| Crystal | Symmetry | Method | Computed E_gap [eV] | measured |
|---|---|---|---|---|
| CsZn2ScS4 | P-3m1 | HSE06 | 2.9 | - |
| LaZnAsTe | P3m1 | r²SCAN+rVV10 | 1.0 | - |
| Si15C12N4 | I-43m | r2SCAN | 2.3 | - |
| ZrAl4C4 | P-3m1 | HSEsol | 0.3 | - |
| lead hafnium oxide (Pb2HfO4) | P4_2/mbc | r2SCAN | 2.7 | - |
| LiNbO3-type PbZnO3 | - | HSE06 | 1.3 | - |
| NaAlGeTe4 | I-4 | DD-RSH-CAM with spin-orbit coupling | 1.8 | - |
| BaSi(BO3)2 | R-3c | DD-r²SCANH with spin-orbit coupling | 8.7 | - |
| beryllium aluminum nitride (Be3AlN3) | P6_3/mmc | HSE06 | 5.4 | - |
| Cu4Be intermetallic | C2/m | r2SCAN | 0.0 | - |
| Cs3InS3 | C2/m | HSE06 | 3.5 | - |
| wurtzite-derived Zn3WN4 | - | HSE06 | 3.8 | band gap 4.0 eV (powder, diffuse reflectance) |
| rhodium tin fluoride (RhSnF7) | C222_1 | HSE06 | 3.5 | - |
| cobalt nickel gallium antimonide (Co2Ni5Ga4Sb4) | R-3m | HSE06 | 0.0 | - |
| ordered Ba0.25Sr0.75TiO3 | P4/mmm | HSE06 | 3.3 | Ba0.25Sr0.75TiO3 (alloy, Pm-3m): band gap 3.4 eV (film, UV-vis spectrophotometry) |
| potassium gadolinium oxide (KGdO2) | R-3m | HSE06 | 5.4 | - |